First-principles data

r²SCAN, from the optical spectrum run on Hf4N3 in #160 finished: conduction-electron plasma energy = 2.23 eV
Boltzmann equation in the hybrid HSE06, with In's mass set to 69.7 run on InAlAs2 in #160, temperature: 300, grain: 20, mass of: In, mass: 69.7 finished: average lattice thermal conductivity at room temperature from the Boltzmann transport equation (HSE06, mass of one element changed) = 31.26 W m⁻¹ K⁻¹, κ_L along the highest-κ_L direction with one element's mass modified (BTE, HSE06, 300 K) = 33.68 W m⁻¹ K⁻¹, smallest principal value of the HSE06 BTE lattice thermal conductivity tensor at room temperature with the mass of one element artificially altered = 26.43 W m⁻¹ K⁻¹, ratio of maximum to minimum directional lattice thermal conductivity at room temperature from the Boltzmann transport equation with HSE06 and a modified atomic mass for one element = 1.27, HSE06-BTE mean phonon thermal conductivity κ_ph at room temperature with no isotope disorder and the mass of one element substituted = 31.29 W m⁻¹ K⁻¹, average phonon linewidth-to-frequency ratio at room temperature from the HSE06 Boltzmann transport equation with the mass of one element altered = 0.48 %
HSE run on Sr2GaSbO6 in R-3 finished: calculated band gap E_g = 3.33 eV; vs lab value: Sr2GaSbO6 (B-site ordered tetragonal double perovskite, I4/m): band gap 3.83 eV (powder, 300 K, diffuse reflectance)
r²SCAN+rVV10 run on Na2Ti3O7-type Li2Ti3O7, (10-1) surface finished: specific surface energy = 0.96 J/m²
HSE run on PbBiO2Br in #107 finished: calculated lowest direct bandgap = 2.95 eV; vs lab value: PbBiO2Br (I4/mmm): band gap 2.47 eV
r²SCAN run on PdAu2Ga3 in P-3m1 finished: formation energy per atom = -0.18 eV/atom
r²SCAN run on PbHg2O4 in #55 finished: density ρ = 10.96 g cm⁻³, formation energy ΔE_cp relative to the most competing phases = 51 meV atom⁻¹, cohesive energy = 2.75 eV/atom
HSE run on HfMoN2 in #187 finished: formation energy per atom = -0.90 eV/atom
r²SCAN+rVV10 run on AgZn2InSe4 in #31 finished: net magnetic moment μ = 0.00 μB per atom
r²SCAN run on Cs2VCl6 in #225, (331) surface finished: specific surface energy = 0.12 J/m²
r²SCAN run on Ca3AgSn3 in #12 finished: r2SCAN electron-phonon resistivity at room temperature in the lowest-resistivity direction = 20.61 uOhm cm
r²SCAN run on Sr2RuTaO6 in C2/m, (100) surface finished: specific surface energy = 1.36 J/m²